{"formula": "Pb3GeSe4", "sg": "R-3m", "xc": "PET-MAD-S 1.6 (machine-learned potential)", "E_f [eV/atom]": -0.53}
{"formula": "Li2BaCaSb2", "sg": "P-3m1", "xc": "r²SCAN", "E_f [eV/atom]": -1.14}
{"formula": "Sn4Se3S", "sg": "Cm", "xc": "optB88-vdW", "remark": "doubtful: it includes the strain energy of another functional's geometry", "E_f [eV/atom]": -0.35}
{"formula": "LaIrC2", "sg": "Cmcm", "xc": "SCAN", "remark": "doubtful: it includes the strain energy of another functional's geometry", "E_f [eV/atom]": -0.43}
{"formula": "CdPtSn", "sg": "F-43m", "xc": "WC", "E_f [eV/atom]": -0.34}
{"formula": "Cs2KZrOF5", "sg": "I4mm", "xc": "r²SCAN+rVV10", "E_f [eV/atom]": -3.43}
{"formula": "Zr4InN2S", "sg": "P-6m2", "xc": "mBEEF", "remark": "doubtful: it includes the strain energy of another functional's geometry", "E_f [eV/atom]": -1.46}
{"formula": "VMoAs2", "sg": "P-3m1", "xc": "MACE-MPA-0 (machine-learned potential)", "E_f [eV/atom]": -0.33}
{"formula": "AlGa3P2N2", "sg": "I4/mmm", "xc": "GGA-PBEsol", "E_f [eV/atom]": 0.14}
{"formula": "Pb2CdS2Se", "sg": "Cm", "xc": "SevenNet-l3i5 (machine-learned potential)", "E_f [eV/atom]": -0.53}
{"formula": "orthorhombic tritantalum pentanitride", "xc": "r²SCAN+SOC", "E_f [eV/atom]": -1.27, "measured": "formation enthalpy = -849.8 kJ/mol (powder, high-temperature oxide melt drop solution calorimetry)"}
{"formula": "TlAlPAs", "sg": "R3m", "xc": "GGA-PBEsol", "E_f [eV/atom]": -0.11}
{"formula": "PtPdAl2", "sg": "Fm-3m", "xc": "revTPSS", "E_f [eV/atom]": -0.93}
{"formula": "Ca4NBiTe", "sg": "Cmcm", "xc": "r²SCAN", "E_f [eV/atom]": -1.39}
{"formula": "Zr2Cu4Si3Ge", "sg": "Amm2", "xc": "GGA-PBEsol", "remark": "doubtful: it relaxed to a cell whose proportions differ from the given one's by over 8%", "E_f [eV/atom]": -0.50}
{"formula": "BaMgTiSe4", "sg": "P4/nbm", "xc": "PET-OMAD-S+D3(BJ) (machine-learned potential)", "E_f [eV/atom]": -1.30}
{"formula": "B19 nickel titanium", "sg": "Pmma", "xc": "SevenNet-0 (machine-learned potential)", "E_f [eV/atom]": -0.43, "measured": "TiNi (CsCl type, Pm-3m): formation enthalpy = -15.9 kcal/mol (298 K)"}
{"formula": "Ti3AgN", "sg": "P6_3/mmc", "xc": "AM05", "remark": "doubtful: it includes the strain energy of another functional's geometry", "E_f [eV/atom]": -0.76}
{"formula": "Ag3Ga3S3Te2Se", "sg": "P31m", "xc": "r²SCAN", "remark": "doubtful: it includes the strain energy of another functional's geometry", "E_f [eV/atom]": -0.15}
{"formula": "TaPt2Cu", "sg": "Pmmm", "xc": "GGA-PBEsol", "E_f [eV/atom]": -0.53}
{"formula": "HfPd", "sg": "Cmcm", "xc": "r²SCAN+SOC", "E_f [eV/atom]": -0.69, "measured": "formation enthalpy = -134.8 kJ/mol (high-temperature mixing calorimetry at 1400 K)"}
{"formula": "LuScN2", "sg": "C2/m", "xc": "r²SCAN", "E_f [eV/atom]": -2.11}
{"formula": "Ti3GeN2", "sg": "P6_3/mmc", "xc": "PET-MAD-S 1.6 (machine-learned potential)", "E_f [eV/atom]": -1.57}
{"formula": "Sc2Te2Se", "sg": "Cc", "xc": "GGA-PBEsol", "E_f [eV/atom]": -1.33}
{"formula": "SrMgAu2Zn2", "sg": "P-3m1", "xc": "OFR2", "E_f [eV/atom]": -0.53}
{"formula": "SrIn5", "sg": "P6/mmm", "xc": "MACE-MPA-0 (machine-learned potential)", "E_f [eV/atom]": -0.22}
{"formula": "AlInGa2O4F4", "sg": "Amm2", "xc": "LDA", "E_f [eV/atom]": -2.58}
{"formula": "BaSbAs", "sg": "P3m1", "xc": "r²SCAN+D3(BJ)", "E_f [eV/atom]": -0.86}
{"formula": "K2PbGeBr6", "sg": "R3", "xc": "PBEsol+D3", "remark": "doubtful: it includes the strain energy of another functional's geometry", "E_f [eV/atom]": -1.35}
{"formula": "Ag2CdSnSTe3", "sg": "Cm", "xc": "HSE", "E_f [eV/atom]": -0.34}
{"formula": "NiAl4Sn", "sg": "P4/mmm", "xc": "HSE", "E_f [eV/atom]": -0.19}
{"formula": "CdCu6Si", "sg": "P-6m2", "xc": "AM05", "E_f [eV/atom]": -0.02}